Simulation summary

| formula | symmetry | expt. | functional | cell volume per atom [A^3/atom] |
|---|---|---|---|---|
| γ-NaFeO₂ | - | NaFeO2 (Pna21): volume = 13.60 Å³/atom (diffraction) | r2SCAN+U | 13.9 |
| zinc-blende AgI | - | volume = 34.31 Å³/atom (diffraction) | r2SCAN+rVV10 | 34.6 |
| Sr₂Bi₂O₂Se₃ | #12 | Sr2Bi2O2Se3 (P21/c): volume = 24.33 Å³/atom (295 K, diffraction) | r2SCAN meta-GGA | 24.8 |
| potassium gadolinium palladium oxide (KGdPdO₃) | #12 | volume = 15.04 Å³/atom (294 K, diffraction) | r2SCAN meta-GGA | 15.1 |
| scandium aluminum telluride (ScAlTe₃) | #40 | - | r2SCAN+rVV10 | 33.4 |
| WOF₄ | #79 | WOF4 (C2/m): volume = 14.86 Å³/atom (diffraction) | r2SCAN+rVV10 | 13.2 |
| Ba2CaPd3O6 | Fmmm | volume = 15.55 Å³/atom (diffraction) | r2SCAN meta-GGA | 15.7 |
| cadmium chromium fluoride (CdCrF₆) | #148 | volume = 13.42 Å³/atom (diffraction) | r2SCAN+U | 13.3 |